Calculated properties

* hexagonal WC (P-6m2): PET-MAD-S 1.6 (machine-learned potential) atomic volume 11 Å³/atom [expt.: volume = 10.32 Å³/atom (diffraction)]
* β-Sn (I41/amd): rSCAN atomic volume 27 Å³/atom [expt.: volume = 27.05 Å³/atom (diffraction)]
* MnP-type NiGe: DFT (PBEsol) atomic volume 13 Å³/atom [expt.: volume = 13.40 Å³/atom (diffraction)]
* Sn4S7O (P1): DFT (PBE) atomic volume 22 Å³/atom
* Bi2SSe2 (R-3m): SevenNet-l3i5+D3(BJ) (machine-learned potential) atomic volume 27 Å³/atom
* Ba2ZrSnO6 (Fm-3m): DFT (PBEsol) atomic volume 14 Å³/atom
* 3R-MoS2: DFT (LDA) atomic volume 17 Å³/atom [expt.: volume = 17.68 Å³/atom (diffraction)]
* AlYO3 (P3m1): DFT (r2SCAN) atomic volume 12 Å³/atom [expt.: AlYO3 (P63/mmc): volume = 12.34 Å³/atom (diffraction)]
* ordered CdTe0.5S0.5 (P-4m2): PET-OMAD-S+D3(BJ) (machine-learned potential) atomic volume 28 Å³/atom
* MgSrF4 (Cmc21): SevenNet-l3i5 (machine-learned potential) atomic volume 14 Å³/atom [expt.: MgSrF4 (P21): volume = 13.31 Å³/atom (298 K, diffraction)]
* ordered Ga0.75Al0.25N (P3m1): PET-OMAD-S (machine-learned potential) atomic volume 11 Å³/atom
* ordered GeSe0.5S0.5 (Pm): rev-vdW-DF2 atomic volume 23 Å³/atom